Within MACE-MPA-0 (machine-learned potential), tetragonal KNbO3 (remark: without LO-TO splitting) is found to have a highest zone-center phonon of 627 cm⁻¹. When KNbO3 (orthorhombic perovskite, Amm2) is measured, the highest zone-centre phonon is 602 cm⁻¹ (ceramic, 300 K, Raman scattering).
Within HISS, TiCuAl2 in P4/mmm (on the lattice of ScCuAl2) (remark: without LO-TO splitting) is found to have a highest zone-center phonon of 314 cm⁻¹.
In2AlP2As in I-4m2, No. 119 (biaxially strained by +1.6% in the (001) plane) was studied in PET-OMAD-S+D3(BJ) (machine-learned potential) (remark: without LO-TO splitting), where its highest zone-center phonon equals 404 cm⁻¹.
La6As2SbBi3 in C2/m, No. 12 (under an applied pressure of 1.5 GPa) was studied in DFT (PBEsol) (remark: without LO-TO splitting), where its highest zone-center phonon equals 154 cm⁻¹.
Ti2VMoN2 in Imm2 (-1% uniaxial strain along [001]) was studied in DFT (PBEsol) (remark: without LO-TO splitting), where its highest zone-center phonon equals 674 cm⁻¹.
Within DFT (PBEsol), Pb3ZnSTe3 in R3m, No. 160 (remark: without LO-TO splitting) is found to have a highest zone-center phonon of 192 cm⁻¹.
SrCaPt2Ga in Imm2 (-1% biaxial strain in the (010) plane) was studied in SevenNet-0 (machine-learned potential) (remark: without LO-TO splitting), where its highest zone-center phonon equals 173 cm⁻¹.
Within HSE06 hybrid DFT, Ta4NiCo in I422, No. 97 ([001] axis strained uniaxially by +0.5%) (remark: without LO-TO splitting) is found to have a highest zone-center phonon of 334 cm⁻¹.
Within r2SCAN meta-GGA, InScO3 in R3c, No. 161 (remark: without LO-TO splitting) is found to have a highest zone-center phonon of 637 cm⁻¹.
IrPdCuGa in F-43m, No. 216 (biaxially strained by -1% in the (001) plane) was studied in r2SCAN meta-GGA (remark: without LO-TO splitting), where its highest zone-center phonon equals 217 cm⁻¹.
WRuCoPd in Pmmm, No. 47 was studied in HSE06 hybrid DFT (remark: without LO-TO splitting), where its highest zone-center phonon equals 255 cm⁻¹.
Within DFT (PBEsol), ordered HgGa0.5Al0.5 in C2/m, No. 12 (remark: without LO-TO splitting) is found to have a highest zone-center phonon of 232 cm⁻¹.
Ti4TaCo3 in P4/mmm, No. 123 ([110] axis strained uniaxially by +0.8%) was studied in EAM (force field) (remark: without LO-TO splitting), where its highest zone-center phonon equals 268 cm⁻¹.
Within optB88-vdW, CdO in Fm-3m, No. 225 (biaxially strained by -2.25% in the (110) plane) (remark: without LO-TO splitting) is found to have a highest zone-center phonon of 312 cm⁻¹. Experiment gives unstrained CdO (rocksalt, Fm-3m) a highest zone-centre phonon of 262 cm⁻¹ (infrared measurements).
Within DFT (PBEsol), Y2ScZrP4 in P2/m, No. 10 (remark: without LO-TO splitting) is found to have a highest zone-center phonon of 345 cm⁻¹.
ordered GaP0.25As0.75 in P-43m, No. 215 was studied in DFT (PBEsol) (remark: without LO-TO splitting), where its highest zone-center phonon equals 337 cm⁻¹.
Ba2AlNbO6 in Fm-3m, No. 225 (under an applied pressure of 1.5 GPa) was studied in DFT (PBEsol) (remark: without LO-TO splitting), where its highest zone-center phonon equals 769 cm⁻¹.
Within SevenNet-l3i5+D3(BJ) (machine-learned potential), Al3B3As4Sb2 in P3m1, No. 156 (remark: without LO-TO splitting) is found to have a highest zone-center phonon of 709 cm⁻¹.
Within r²SCAN+D3(BJ)-ATM, Au3NbSe3Te in R3m, No. 160 (remark: without LO-TO splitting) is found to have a highest zone-center phonon of 271 cm⁻¹.
RbBaHgBi in F-43m was studied in r2SCAN meta-GGA (remark: without LO-TO splitting), where its highest zone-center phonon equals 88 cm⁻¹.
B20 NiSi was studied in HSE12s (remark: without LO-TO splitting), where its highest zone-center phonon equals 386 cm⁻¹. In the lab, NiSi (Pnma) shows a highest zone-centre phonon of 398 cm⁻¹ (film, Raman scattering at room temperature).
Within HSE06+D3(BJ), Mg2AsPS6 in R3, No. 146 (remark: without LO-TO splitting) is found to have a highest zone-center phonon of 594 cm⁻¹.
Within optB88-vdW, CuPd2In in Fm-3m, No. 225 (remark: without LO-TO splitting) is found to have a highest zone-center phonon of 183 cm⁻¹.
Within DFT (PBEsol), ordered Cd0.5Mg0.5S0.5Se0.5 in P3m1, No. 156 (remark: without LO-TO splitting) is found to have a highest zone-center phonon of 362 cm⁻¹.